iron monoaluminide (FeAl) [Imma, no. 74], (001) biaxial strain, ε = +2% by PET-OMat-S (machine-learned potential) => volume 12.8 Å³ per atom [lab value: unstrained FeAl (Pm-3m): volume 12.32 Å³/atom (diffraction)]